Calculated properties

| Formula | Space group | Case | Method | Remark | Result | measured |
|---|---|---|---|---|---|---|
| CdF<sub>8</sub>Mg<sub>3</sub> | Pmmm, #47 | - | DFT-PBEsol | - | cell volume per atom 12 Å³ per atom | - |
| GeHfO<sub>4</sub> | P-4m2, #115 | - | AM05 | - | calculated smallest valence-to-conduction band gap at the same k-point 0.909 eV | - |
| Te<sub>2</sub>Ti | - | isolated sheet | DFT-PBE | without LO-TO splitting | highest-frequency Γ mode without LO–TO splitting 261 cm^-1 | - |
| Al4P2AsSb | R3m | - | DFT-PBE | - | ΔE<sub>f</sub> -0.4 eV atom⁻¹ | - |
| Mg3HgO4 | Cmmm | -2.25% biaxial strain in the (100) plane, other dimensions held | HSE06@PBE | - | calculated smallest valence-to-conduction band gap at the same k-point 2.645 eV | - |
| SSn | Pnma, #62 | - | DFT-PBEsol | - | cell volume per atom 23 Å³ per atom | volume 24.54 Å³/atom (diffraction) |
| Ag<sub>2</sub>AlCo | P3m1, #156 | - | DFT-PBE | doubtful | largest on-site spin moment 1.150 Bohr magnetons | - |
| Pd | Cmcm, #63 | - | EAM (force field) | - | cell volume per atom 15 Å³ per atom | Pd (Fm-3m): volume 14.75 Å³/atom (diffraction) |
| AlCuTe<sub>2</sub> | - | isolated sheet | PW91 | doubtful | hole effective mass m<sub>h</sub>* harmonically averaged over directions 0.389 m0 | - |
| Cd<sub>4</sub>PbSe<sub>5</sub> | Imm2, #44 | - | MACE-MPA-0 (machine-learned potential) | - | cell volume per atom 32 Å³ per atom | - |
| fcc Ge | - | at 1.5 GPa | PET-MAD-S 1.6 (machine-learned potential) | - | enthalpy relative to the diamond phase 548.0 meV/atom | - |
| Bi<sub>2</sub>S<sub>3</sub> | R-3m, #166 | on the lattice of Bi2Se3 | PBE+D3(BJ) | - | elastic stiffness coefficient c<sub>33</sub> 5.94 GPa; elastic stiffness coefficient c<sub>44</sub> 6.76 GPa; Poisson's ratio (Hill) 0.130 | - |